First-principles data

Within DFT-PBE, Co3O4 (Fd-3m) is found to have a volume per atom of 9.5 Å³ per atom. Experimentally, it has a volume of 9.43 Å³/atom (296 K, diffraction).

Within PET-OMAD-S (machine-learned potential), PdAuAgPb (R-3m) (at 5 GPa) is found to have a volume per atom of 17.6 Å³ per atom.

Within DFT-PBE, CoPtPd2Si4 (Pm) (-0.75% uniaxial strain along [001]) is found to have a volume per atom of 14.2 Å³ per atom.

AlGaN2 (P-6m2) was studied in vdW-DF-cx, where its volume per atom equals 15.0 Å³ per atom.